DFT results

With DFT (PBE), we obtain for dilithium oxide [Pn-3m, No. 224] a calculated smallest direct gap of 3.059 eV. Calculations on GaNbC2 [P3m1, No. 156] with revPBE yield a volume of 14.2 Å³ per atom. With GFN1-xTB (tight binding), we obtain for In2GaAlN4 [P3m1, No. 156] (P3m1 chemical order, 20% hetero-pairs) a volume of 14.9 Å³ per atom. Calculations on wurtzite gallium monophosphide [P63mc, No. 186] with DFT (r2SCAN) yield a calculated smallest direct gap of 1.738 eV. In experiments on GaP (wurtzite, P63mc), the band gap is 2.13 eV (nanostructure, 4 K). Calculations on Ga2PAs [P3m1, No. 156] with DFT (PBE) yield a volume of 22.2 Å³ per atom. With PBE+D3(BJ), we obtain for CuBiSCl2 [Cmcm, No. 63] (-1% [100] uniaxial strain) a calculated smallest direct gap of 0.729 eV. As measured, unstrained CuBiSCl2 (Cmcm) has a band gap of 1.44 eV (polycrystal, optical transmission). With PET-OMat-S (machine-learned potential), we obtain for TaSiC2 [P63mc, No. 186] a lowest optical phonon at the zone centre (negative if imaginary) of 50.62 cm⁻¹. With SevenNet-l3i5+D3(BJ) (machine-learned potential), we obtain for carbon dioxide [P6222, No. 180] a volume of 8.3 Å³ per atom. When CO2 (Pa-3) is measured, the volume is 14.82 Å³/atom (150 K, diffraction).